DFT results

| compound | space group | system | method | remark | calculated VBM–CBM gap [eV] | experiment |
|---|---|---|---|---|---|---|
| PbAl2HfO6 | P-3m1 | - | HSE | - | 2.32 | - |
| orthorhombic Fe$_{2}$PtCo | Pmmm | - | GGA-PBE | - | 0.00 | - |
| SnSeS | Imma | (110) surface, 10.6 Å film | HSE06@PBE | - | 1.31 | SnSeS (alloy, P-3m1): band gap 1.59 eV (nanostructure, diffuse reflectance) |
| cubic diamond (C) | - | (110) surface plane, 3.8 Å layer with hydrogen surface passivation | GGA-PBE | - | 2.77 | bulk C (diamond, Fd-3m): band gap 5.5 eV (298 K) |
| GeO$_{2}$ | - | (101) slab, thickness of about 7 Å, with substitution of the outermost O by Se | DFT-LDA | - | 0.63 | - |
| monoclinic ordered WS$_{0.5}$Se$_{1.5}$ | C2/m | 2D sheet, 1 monolayer | HSE06@PBE | - | 2.17 | - |
| cubic ZnTe | F$\bar{4}$3m | - | HSE06@PBE | - | 2.21 | band gap 2.26 eV (bulk) |
| SrCu2O3 | Cmmm | (100) surface, 8.0 Å film | revPBE | doubtful: the gap is so narrow that the bands may be crossed or inverted | 0.12 | - |
| rhombohedral ordered In$_{0.5}$Ga$_{0.5}$AlS$_{3}$ | R3 | - | GW (G0W0 from PBE) | - | 2.62 | - |
| rhombohedral LuIn$_{3}$Al$_{4}$O$_{12}$ | R3 | - | HSE06@PBE | - | 4.34 | - |
| trigonal ordered Sc$_{0.5}$Ga$_{0.5}$N | P3m1 | (11$\bar{2}$0) surface plane, 6.8-Å-thick slab | HSE | - | 2.97 | - |
| LaCuAl3 | I4mm | - | GGA-PBEsol | - | 0.00 | - |
| orthorhombic CaZrS$_{3}$ | Pnma | (010) surface plane, 3.7-Å-thick slab | HSE06@PBE | - | 3.42 | - |
| orthorhombic Ti$_{2}$GeO$_{6}$ | C222 | - | revPBE | - | 3.73 | - |
| cubic NaLiSe | F$\bar{4}$3m | (110) surface plane, 9.2-Å-thick slab | GGA-PBEsol | doubtful: the cells may differ in a second way, such as a distortion that only some of them made, so their differences needn't come from the stated change | 2.32 | - |
| orthorhombic Zn$_{3}$TeO$_{2}$ | Cmc2$_{1}$ | - | PBE+D2 | - | 0.37 | - |
| Li2TaNbO6 | R-3 | (11-20) surface, 5.2 Å film | HSE06@PBE | doubtful: the cells may differ in a second way, such as a distortion that only some of them made, so their differences needn't come from the stated change | 5.60 | - |
| tetragonal LiMgAs | P4/nmm | - | r²SCAN | - | 0.00 | - |
| 2H-Si$_{0.5}$Ge$_{0.5}$ | - | - | HSE06@PBE | - | 0.97 | Si0.5Ge0.5 (alloy, amorphous): optical gap 1.43 eV (film, hydrogenated a-Si,Ge:H, about 50 at.% Ge, magnetron sputtered, Tauc plot) |
| rhombohedral InGaS$_{3}$ | R3c | - | HSE06@PBE | - | 1.25 | InGaS3 (P61): band gap 2.73 eV (imaging spectroscopic ellipsometry) |
| Al3Sb2As | P3m1 | (11-20) surface, 6.4 Å film | GGA-PBE | - | 0.15 | - |
| trigonal Al$_{2}$NP | P3m1 | (11$\bar{2}$0) surface plane, 3.4-Å-thick slab | HSE | - | 3.61 | - |
| monoclinic ordered Ge$_{0.5}$Si$_{0.5}$P | Cm | 2D sheet, 1 monolayer | HSE06@PBE | - | 2.39 | - |
| tetragonal BaCdPF | P4/nmm | (100) surface plane, 10.9-Å-thick slab | GGA-PBEsol | - | 0.97 | - |
| Mo2SSe3 | C2/m | sheet, 1 layer | PBE0@PBE | - | 2.82 | - |
| tetragonal ordered Sn$_{0.5}$Si$_{0.5}$O$_{2}$ | P$\bar{4}$2$_{1}$m | - | PBE+D3 | - | 1.61 | - |
| FeB | - | (001) film, about 7 Å thick, with P for the outermost B | RPBE | - | 0.00 | - |
| monoclinic NiP$_{2}$ | - | (001) surface plane, 7.3-Å-thick slab | HSE | doubtful | 0.00 | bulk NiP2 (C2/c): band gap 0.73 eV (optical absorption edge at room temperature) |
| Ti | - | (11$\bar{2}$0) slab, thickness of about 9 Å, with substitution of the outermost Ti by Al | GGA-PBE | - | 0.00 | - |
| ordered Zr$_{0.5}$Ti$_{0.5}$Si | - | (100) slab, ~7 Å thick, indexed on the ordered crystal's axes, outermost Ti replaced by W | HSEsol | - | 0.00 | - |
| rhombohedral Al$_{4}$C$_{3}$ | - | (11$\bar{2}$0) surface plane, 6.7-Å-thick slab | HSE06+D3(BJ) | - | 2.22 | bulk Al4C3 (R-3m): band gap 3.0 eV (approximate value) |
| trigonal ordered AlAs$_{0.5}$P$_{0.5}$ | P3m1 | (11$\bar{2}$0) surface plane, 5.9-Å-thick slab | LAK | - | 1.53 | - |